Computed values

As measured, NiCO3 (R-3c) has an ordered moment of 1.9 μB (for Ni, at 4.5 K, by neutron diffraction, on a powder).
Task: estimate the DFT (LDA) result for NiCO3 (R-3c).
Answer: largest atomic spin magnetic moment 1.444 μB

As measured, In0.5Ga0.5Sb (alloy, F-43m) has a band gap of 0.34 eV.
Q: What does B3LYP give for CuAu-ordered In0.5Ga0.5Sb (remark: doubtful: the run may have ended in a false, metastable or unconverged electronic or spin state)?
A: The computed bandgap energy is 0.4 eV.

Task: estimate the DFT (LDA) result for ordered MoS0.25Se0.75Te (P3m1) (-1.6% biaxial strain parallel to (0001)).
Answer: strain-induced change in total energy 7.352 meV/atom and mean in-plane stress σ_∥ (positive = tensile) -3.470 GPa

Q: What does rev-vdW-DF2 give for AlBN2 (Pmma) (at 3 GPa)?
A: The V/N is 11 Å3/atom.

Experimentally, HfO2 (monoclinic, P21/c) has a band gap of 5.7 eV.
Task: estimate the DFT-PBEsol result for o-hafnium oxide (Pca2_1).
Answer: computed bandgap energy 4.3 eV

Q: What does DFT-PBEsol give for AuAg3 (R-3m)?
A: The E_form is 0.0 eV per atom.

Task: estimate the DFT-PBE result for the lithium nickel fluoride Li4NiF7 (F-43m).
Answer: softest optical mode frequency at q = 0 (negative if unstable) -194.2 cm-1

Q: What does SevenNet-l3i5+D3(BJ) (machine-learned potential) give for TiO2-II (Pbcn) (-1.5% uniaxial strain along [001], other dimensions held)?
A: The softest optical mode frequency at q = 0 (negative if unstable) is 135.9 cm-1.

Q: What does DFT (r2SCAN) give for a 2D sheet of tungsten vanadium sulfide WVS4 (ε_biax = +1.5% in plane)?
A: The electron work function is 6.0 eV.

Q: What does DFT-PBE give for ordered Sb0.5P1.5In (P-6m2)?
A: The E_form is 0.1 eV per atom.

Q: What does DFT (r2SCAN) give for CdHgCl2Br2 (P21/m) (P21/m order with 67% unlike pairs) (remark: doubtful: it includes the strain energy of another functional's geometry)?
A: The E_rel (reference: P21/m ordering, 0% unlike pairs) is 0.414 meV/atom.

Q: What does DFT (LDA) give for demicheleite-(Cl) (bismuth sulfochloride) (at 3 gigapascals)?
A: The electron effective mass m* is 0.99 m0.